DFT results

Task: estimate the r2SCAN result for Mn5C3 [I4/mcm] (remark: doubtful: a missing or small moment may come from starting with too little spin, or none).
Answer: average volume per atom 8 Å3/atom

Q: What does HSE06 give for PbAl2ZrO6 [Amm2]?
A: The average volume per atom is 11 Å3/atom.

Task: estimate the rMS-RPBEl result for ω-titanium.
Answer: average volume per atom 17 Å3/atom
As measured, Ti (P63/mmc) has a volume of 17.64 Å³/atom (diffraction).

Task: estimate the r2SCAN result for rhombohedral Sc2InS [R-3m] (-1.5% uniaxial strain parallel to [1-100]).
Answer: average volume per atom 21 Å3/atom

Q: What does r2SCAN give for tetragonal ordered LiO4I0.5Br0.5 [I-4m2]?
A: The average volume per atom is 13 Å3/atom.

Task: estimate the LAK result for post-perovskite magnesium metagermanate (-0.5% (001) biaxial strain).
Answer: average volume per atom 9 Å3/atom
Experiment gives unstrained MgGeO3 (C2/c) a volume of 10.88 Å³/atom (293 K, diffraction).

Q: What does HSE06 give for hexagonal SrPdIn [P-62m]?
A: The average volume per atom is 25 Å3/atom.

Task: estimate the N12 result for rhombohedral Sb4Te3 [R-3m] (-4.5% uniaxial strain parallel to [11-20]).
Answer: average volume per atom 31 Å3/atom